Simulation summary

Task: estimate the GGA-PBEsol result for Pd₂SrGe₂ (I4/mmm).
Answer: resistivity at 300 K of a square wire 8 nm wide 33.5 μΩ cm

Task: estimate the r²SCAN+D4 result for Cu₂SiSe₃ (P3₁).
Answer: bulk modulus 74 GPa

Q: What does r²SCAN give for the (111̄) facet of NbBa₂Li₃N₄ (C2/c) (remark: perhaps lowered by a distortion)?
A: The surface energy is 0.79 J/m2.

Q: What does r²SCAN give for Ag3SnP7 (P21/m)?
A: The volume is 20.1 Å³/atom.
When it is measured, the volume is 19.82 Å³/atom (diffraction).

Task: estimate the AMSET without the carriers' screening of phonons (r²SCAN's bands fitted to HSE06's, with spin-orbit coupling) result for AlY₃O₆ (Cmc2₁).
Answer: mobility of electrons at 900 K by AMSET 2 cm²/(V s), peak power factor with electrons at 900 K by AMSET 1.2 μW/(cm K²), Seebeck coefficient with 10¹⁹ electrons per cm³ at 900 K by AMSET -407 μV/K, peak figure of merit with electrons at 900 K for an assumed lattice 0.10, mobility of electrons at 900 K by AMSET along the second-best axis 1 cm²/(V s) and rate at which polar phonons scatter electrons in the pure crystal at 900 K 746.5 per ps

Task: estimate the G0W0@r²SCAN, with spin-orbit coupling where it matters, averaged at 300 K, over all directions result for Ti₃Sr₂O₈ (C2/m).
Answer: mean electron mass by G0W0 2.68 mₑ

Q: What does strained cells' levels (r²SCAN, without spin-orbit coupling) give for Ag4GeO4 (P42/n)?
A: The holes' deformation potential is 3.7 eV.

Task: estimate the a photodiode's simulation (drift-diffusion, with HSE06's gap and AMSET on r²SCAN's bands) result for AlSiCN (Pca2₁) (wavelength: 405, thickness: 400, diameter: 20, bias: 0.8, gap: HSE06, bands: semilocal).
Answer: quantum efficiency at 405 nm 0.00 % and bandwidth-efficiency product 0.00 GHz

Q: What does r²SCAN give for Sn₃PdBa (I4mm)?
A: The net magnetic moment is 0.00 μB/atom.

Task: estimate the r²SCAN+D4 result for the (01-15) surface of Ac2Ge2Te (R-3m).
Answer: work function 3.01 eV

Q: What does HSE give for MnCd₄Te₅ (I4̄)?
A: The theoretical least direct gap is 1.87 eV and the theoretical band gap with spin-orbit coupling is 1.65 eV.
In experiments on MnCd4Te5 (alloy, F-43m), the band gap is 1.72 eV (UV-visible-NIR absorption edge).

Task: estimate the r²SCAN result for Rh₁₂Sr₂Si₇ (P6̄).
Answer: net magnetic moment 0.00 μB/atom

Q: What does r²SCAN, from the Fermi surface give for Ba4Pb3BiO12 (P2/m)?
A: The mean plasma frequency is 2.46 eV.

Q: What does r²SCAN give for Ta₄GeC₂ (Cmcm)?
A: The bulk modulus is 256 GPa.

Task: estimate the r²SCAN+U result for triclinic copper(II) tungstate.
Answer: volume 11.1 Å³/atom
Measurements on CuWO4 (P-1) find a volume of 11.10 Å³/atom (diffraction).

Q: What does r²SCAN's bands fitted to HSE06's (with spin-orbit coupling) give for ilmenite-type VCuO₃ (R3̄)?
A: The band gap of the bands used, in HSE06 with spin-orbit coupling is 1.43 eV.

Q: What does r²SCAN give for Ti₂NiO₅ (Cmcm)?
A: The theoretical least direct gap is 1.56 eV.

Task: estimate the HSE06 with spin-orbit coupling result for ZnHgTeS (R3m).
Answer: excess of the least direct gap over the band gap by HSE06 with spin-orbit coupling 0.00 eV and narrowing of HSE06's band gap by spin-orbit coupling 0.24 eV

Q: What does r²SCAN give for ZrHf₂N₄ (Pnma)?
A: The net magnetic moment is 0.00 μB/atom.

Q: What does r²SCAN give for the (101) facet of MnMo₃B₄ (Pm)?
A: The surface energy is 2.96 J/m2.

Task: estimate the r²SCAN+rVV10 result for GaPr₃Te₂ (C2/m).
Answer: density 6.55 g/cm³, energy above competing phases 16 meV/atom and states at Fermi level 0.24 per eV per atom

Q: What does anisotropic Eliashberg theory in r²SCAN give for Zn₃Rh₂Ba (Cmcm)?
A: The superconducting temperature by anisotropic Eliashberg theory in r2SCAN, with any correction for spin-orbit coupling is 0.3 K.

Q: What does r²SCAN give for Cu₂SrAs₂ (C2/m)?
A: The formation energy is -0.61 eV/atom.

Task: estimate the HSE06 with independent particles, at 193 nm result for magnesium zirconate (R3c).
Answer: birefringence at 193 nm, if that lies below the direct gap, on HSE06's bands 0.112 and refractive index at 193 nm, if that lies below the direct gap, on HSE06's bands 2.57

Task: estimate the r²SCAN+U result for Fe₃CaSi₄O₁₂ (P2₁).
Answer: net magnetic moment 0.00 μB/atom

Task: estimate the r²SCAN result for the (111) facet of Al₂Ir₆B (Fm3̄m).
Answer: work function 5.38 eV

Task: estimate the first-order quasi-harmonic phonons in HSE06 (with r²SCAN's k-mesh correction) result for zinc aluminum telluride (I4̄).
Answer: share of the positive part of the expansion at 300 K that modes with a negative Grüneisen parameter cancel, by HSE06 2 %

Task: estimate the r²SCAN result for the (0001) facet of Zr₄InTe₈ (R3̄m).
Answer: surface energy 0.08 J/m2

Q: What does HSE06+D3 give for TaI2Br2 (Immm)?
A: The volume is 30.9 Å³/atom.

Q: What does phonons alone in r²SCAN, at 300 K give for ZrNiAl-type AlPdTb?
A: The mean free path of electrons at 300 K in r2SCAN, with any correction for spin-orbit coupling is 4.3 nm and the phonon-limited resistivity at 300 K in r2SCAN, with any correction for spin-orbit coupling is 38.59 μΩ cm.

Task: estimate the Boltzmann equation in r²SCAN result for Ca₇Ge₃N₂ (C2/m) (temperature: 300).
Answer: mean width of the phonons, as a share of their frequency, in r2SCAN at 300 K 2.6 % and share of the lattice thermal conductivity that is tunnelling between modes at 300 K by the Boltzmann equation in r2SCAN 23.16 %

Task: estimate the r²SCAN result for barium pentatitanate (P2₁/c).
Answer: electronic permittivity by r2SCAN 5.41